N-phase sodium metaniobate, +2.4% biaxial strain in the (0001) plane by PET-OMat-S (machine-learned potential) -> volume per atom 13 A^3/atom [experiment: unstrained NaNbO3 (R3c): volume 11.93 Å³/atom (84 K, diffraction)]
Fe<sub>3</sub>Co<sub>2</sub>Ni [P-3m1] by PBEsol -> heat of formation 0.0 eV per atom
ordered Ba<sub>0.5</sub>Sr<sub>0.5</sub>Ni<sub>2</sub> [Pnma] by PBE -> volume per atom 18 A^3/atom
Cs<sub>2</sub>TeSe<sub>2</sub> [Cmc2<sub>1</sub>], +0.8% uniaxial strain along [010] by PET-OMAD-S (machine-learned potential) -> energy difference ΔE with respect to the unstrained lattice 0.180 meV/atom, uniaxial tensile stress (negative in compression) 0.205 GPa
Cu<sub>4</sub>S<sub>2</sub>SeTe [R3m] by PET-OMAD-S (machine-learned potential) -> VRH shear modulus G 12.03 GPa, Young's modulus E in the Hill approximation 34.37 GPa, second-order elastic constant C<sub>11</sub> 97.57 GPa, second-order elastic constant C<sub>12</sub> 70.39 GPa, second-order elastic constant C<sub>13</sub> 68.61 GPa, second-order elastic constant C<sub>33</sub> 111.6 GPa
silver monobromide [F-43m], +0.5% biaxial strain in the (001) plane by PBE -> volume per atom 31 A^3/atom [experiment: unstrained AgBr (Fm-3m): volume 24.04 Å³/atom (diffraction)]
Pb7SeTe6 [C2/m], -0.8% biaxial strain in the (001) plane by PET-OMat-S (machine-learned potential) -> energy difference ΔE with respect to the unstrained lattice 0.768 meV/atom, average in-plane stress (tensile positive) -0.447 GPa
Ba2TaSnO6 [P4/mmm] by rSCAN (remark: doubtful) -> N(E) within ~0.2 eV of E<sub>F</sub> 0.100 states/eV per atom
AuGaSSe [R3m] by PBE -> heat of formation -0.1 eV per atom
CaFCl [P6<sub>3</sub>/mmc], +2% biaxial strain in the (11-20) plane by PBE -> lattice parameter a 3.966 angstrom, cell length c 8.582 angstrom, crystal density 2.743 g/cm3, mean nearest-neighbour (NN) spacing 2.531 angstrom, min. Cl–1NN distance 3.067 angstrom, maximum first-shell bond length around chlorine 3.232 angstrom
high quartz (silicon(IV) oxide), +2% uniaxial strain along [0001] by r²SCAN -> effective mass of electrons 0.52 m₀ [experiment: SiO2 (amorphous): electron mass 0.5 m_e (film, tunnelling effective mass, thermally grown thin oxide, Fowler-Nordheim tunnelling)]
Fe<sub>2</sub>VO<sub>3</sub>F<sub>3</sub> [Pmn2<sub>1</sub>] by r²SCAN -> computed lowest unoccupied minus highest occupied band energy on the Brillouin-zone sampling grid (can exceed the band gap, 0 if smaller than 0.1 eV) 0.14 eV
Ag<sub>2</sub>CuSn [P3m1] by MACE-MPA-0 (machine-learned potential) -> heat of formation 0.2 eV per atom
ordered Mg<sub>0.5</sub>Hg<sub>0.5</sub>O [Pmn2<sub>1</sub>] by SevenNet-0 (machine-learned potential) -> volume per atom 15 A^3/atom
gamma-calcium orthosilicate [Pnma], -2% biaxial strain in the (100) plane by PBEsol -> lattice parameter a 11.44 angstrom, cell length b 6.593 angstrom, cell length c 4.970 angstrom, crystal density 3.052 g/cm3, mean nearest-neighbour (NN) spacing 1.830 angstrom, min. Si–1NN distance 1.628 angstrom [experiment: Ca2SiO4 (Pnma): a = 11.211, b = 6.753, c = 5.074 Å (diffraction, on the paper's own axes); unstrained Ca2SiO4 (γ (olivine structure), Pnma): density 2.97 g/cm³ (293 K)]
TlMnF3 [Pm-3m] by r²SCAN -> volume per atom 15 A^3/atom